MnCo [No. 51] | HSE12 | volume: 10 Å³ per atom
MoSi2-type Cr2Al, ε_biax = -0.8% in the (110) plane | HISS | density of states within about 0.2 eV of the Fermi level: 0.384 states/eV per atom | mean Fermi velocity: 5.597 10⁵ m/s | energy relative to the unstrained cell: 2.215 meV/atom | mean in-plane stress, positive in tension: -3.733 GPa
Sr4Au4As3P [No. 44], ε_biax = -1.5% in the (001) plane | HSE06 | longest distance from As to its first shell of neighbours: 2.510 Å | strain normal to the (001) plane: 0.888 %
Rh2Al3 [No. 164], at the lattice parameters of Pt2Al3 | r2SCAN | lowest optical phonon at the zone centre (negative if imaginary): 159.5 cm⁻¹
Bi3S3O2 [No. 139], ε_biax = +1.6% in the (001) plane | HSE06+D3(BJ) | volume: 20 Å³ per atom [measured: unstrained Bi3S3O2 (I4/mmm): volume = 20.31 Å³/atom (diffraction)]
Mg3NiO4 [No. 221], -3% axial strain in the [110] direction | r2SCAN+rVV10 | net magnetic moment: 0.0 μB per atom
TlCdFBr2 [P21/m] | DD-PBE0 | theoretical smallest direct gap: 4.843 eV
ZrVGe [No. 129] | OFR2 | density of states within about 0.2 eV of the Fermi level: 0.451 states/eV per atom